PBEsol gives Y4ZnGa3 (space group P4/mmm) a ΔHf of -0.59 eV per atom.
PET-OMAD-S (machine-learned potential) gives tetragonal ZnPt4Ca3 (space group I4/mmm) a C44 of 49.29 GPa, a Hill-averaged Poisson ratio of 0.356, a polycrystalline longitudinal sound velocity of 3.561 km/s, a S-wave velocity of the polycrystalline material of 1.683 km/s and a θD from elastic constants of 214.9 K.
PET-OMAD-S (machine-learned potential) predicts that orthorhombic Hf4CN3 (space group Pmmm) has a ΔHf of -1.76 eV per atom.
SCAN+rVV10 predicts that hexagonal CaMg3 (space group P6_3/mmc) has a calculated Eg of 0.00 eV.
PET-MAD-S 1.6 (machine-learned potential) predicts that monoclinic Ag2Au2Ca2Si3Ge (space group C2) has a ΔHf of -0.40 eV per atom.
LDA gives tetragonal Na2RbCsS2 (space group P4mm) a calculated minimum vertical band gap of 2.532 eV.
HSE06 gives trigonal ThNa2P2 (space group P-3m1) (uniaxial strain ∥ [0001]: +3%) a calculated minimum vertical band gap of 2.256 eV.
PET-OMat-S (machine-learned potential) gives orthorhombic TaSr2RbO5 (space group Immm) (remark: without LO-TO splitting) an ω_max(Γ) of 675 1/cm.
PET-OMat-S (machine-learned potential) gives rutile GeO2 (uniaxial strain ∥ [110]: +1%) an average volume per atom of 9.8 Å³ per atom. In experiments on unstrained GeO2 (P42/mnm), the volume is 9.23 Å³/atom (diffraction).
r2SCAN gives tetragonal SnCdAgNaO4 (space group I-4) a lowest zone-center optical phonon frequency (negative if imaginary) of 42.88 1/cm.
mTASK predicts that trigonal Ba3SSe2 (space group P-3m1) has a me* of 0.45 m0.
vdW-DF-C09 predicts that cubic AlCu2Ru (space group F-43m) has an average volume per atom of 12.6 Å³ per atom.